Computed values

TcZnO₃F₃ [Pmn2₁, no. 31]
functional: HSE06 hybrid DFT
calculated bandgap energy: 3.9 eV

aluminum tantalate [I4₁md, no. 109]
functional: r²SCAN+rVV10
ρ: 7.35 g/cm^3
signed distance to the hull of all other phases (positive above): 45 meV atom⁻¹
atomization energy per atom: 7.13 eV/atom
observed: AlTaO4 (alumotantite, Pbcn): density 7.47 g/cm³

Ta₂La₂O₇Br₂ [C2/m, no. 12]
functional: r2SCAN meta-GGA
ρ: 6.84 g/cm^3
signed distance to the hull of all other phases (positive above): 71 meV atom⁻¹
atomization energy per atom: 6.70 eV/atom

SrBr2 [Pa-3], (111) surface
functional: r²SCAN+rVV10
surface energy σ: 0.3 J m⁻²

hexagonal antiperovskite Ba₃SbN (101̄0) surface
functional: r²SCAN+rVV10
ionization potential (IP): 3.3 eV

Al₄Fe₃ (010) surface [C2/m, no. 12]
functional: r2SCAN meta-GGA
surface energy σ: 2.0 J m⁻²

W₂Ta₂Cu₂O₁₁Te₂ [I4/mmm, no. 139]
functional: r2SCAN meta-GGA
net magnetization: 0.0 μB per atom

Ti4Mo2N7 [P-3m1]
functional: r2SCAN meta-GGA
ρ: 6.01 g/cm^3
atomization energy per atom: 6.11 eV/atom
electronic density of states at the Fermi level N(EF): 0.372 per eV per atom

Pd₂₁Rh₃Y₈ [P4mm, no. 99]
functional: r2SCAN meta-GGA
shear modulus G: 61 GPa
modulus of elasticity: 161 GPa

lead metaniobate [C2/c, no. 15]
functional: r²SCAN+rVV10
net magnetization: 0.0 μB per atom

Ti₂PSe₂ [P3̄m1, no. 164], compare: mixture
functional: BEEF-vdW against the same mixture relaxed again
BEEF-vdW energy relative to the mixture of competing phases: 11 meV atom⁻¹

Ru₄TaHf₃ [Im3̄m, no. 229]
functional: r2SCAN meta-GGA
heat of formation: -0.7 eV/atom

ScSbSe₃ [C2/c, no. 15]
functional: r²SCAN+rVV10
ρ: 4.89 g/cm^3
signed distance to the hull of all other phases (positive above): 19 meV atom⁻¹
atomization energy per atom: 4.14 eV/atom

AlBeHgCuTe₄ [I4̄, no. 82]
functional: r²SCAN+rVV10
ρ: 6.13 g/cm^3
signed distance to the hull of all other phases (positive above): 6 meV atom⁻¹
atomization energy per atom: 3.15 eV/atom

BeCdTe₂ [Pna2₁, no. 33]
functional: DD-RSH-CAM with spin-orbit coupling
calculated smallest vertical gap relative to the band gap Eg, both from DD-RSH-CAM: 0.00 eV

ordered Ba₀.₅Sr₀.₅TiO₃ [P4/mmm, no. 123]
functional: HSE06 hybrid DFT
heat of formation: -3.2 eV/atom

Ga₂Ti₃B₄ [P6̄m2, no. 187]
functional: r2SCAN meta-GGA
bulk modulus K: 169 GPa

In₁₅CuO₂₄ [R3̄, no. 148]
functional: r2SCAN meta-GGA
ρ: 6.99 g/cm^3
signed distance to the hull of all other phases (positive above): 18 meV atom⁻¹
atomization energy per atom: 4.46 eV/atom

SnZn₂HgLi₂S₆ (110) surface [P4̄, no. 81]
functional: r2SCAN meta-GGA
surface energy σ: 0.6 J m⁻²

Zr₂CaN₃ [P3̄m1, no. 164]
functional: r2SCAN meta-GGA
calculated bandgap energy: 0.0 eV

germanium monosulfide [Pmmn, no. 59]
functional: r²SCAN+rVV10
heat of formation: -0.3 eV/atom
observed: GeS (orthorhombic, Pnma): formation enthalpy -69 kJ/mol

Mn6B5C [Amm2]
functional: r2SCAN meta-GGA
ρ: 6.57 g/cm^3
signed distance to the hull of all other phases (positive above): 74 meV atom⁻¹
atomization energy per atom: 5.15 eV/atom
electronic density of states at the Fermi level N(EF): 0.30 per eV per atom

Ag2GeS3 [Pnnm]
functional: r²SCAN+rVV10
mean atomic volume: 22 Å³ per atom
observed: Ag2GeS3 (Cmc21): volume 22.06 Å³/atom (diffraction)

Li4Ga2RhTi4IrO16 [P21]
functional: r2SCAN meta-GGA
net magnetization: 0.0 μB per atom

TiAlSn [P4/nmm]
functional: r2SCAN meta-GGA
bulk modulus K: 90 GPa

orthorhombic perovskite scandium chromite, neutral vacancy on the Sc sublattice (V_Sc)
functional: r2SCAN meta-GGA
ΔM_tot per vacancy: 1.32 μ_B

Au₂AsP₂ [C2/m, no. 12]
functional: r2SCAN meta-GGA
heat of formation: -0.2 eV/atom

Al2SiO5 [C2/m]
functional: r2SCAN meta-GGA
heat of formation: -3.0 eV/atom
observed: Al2SiO5 (sillimanite, Pnma): formation enthalpy -2589.1 kJ/mol (298 K)

LuPrO₂I₂ [P4mm, no. 99]
functional: r2SCAN meta-GGA
ρ: 6.58 g/cm^3
signed distance to the hull of all other phases (positive above): 31 meV atom⁻¹

In₁₄Cd₉GeS₃₂ [R3m, no. 160], neutral vacancy on the In sublattice (V_In), in the indium-rich limit
functional: r2SCAN meta-GGA
E_f: 4.4 eV

Al₅Ti₂Ge [Cmmm, no. 65]
functional: r2SCAN meta-GGA
shear modulus G: 97 GPa
modulus of elasticity: 229 GPa

FeCuSiS₄ [I4̄, no. 82]
functional: r2SCAN meta-GGA
net magnetization: 0.0 μB per atom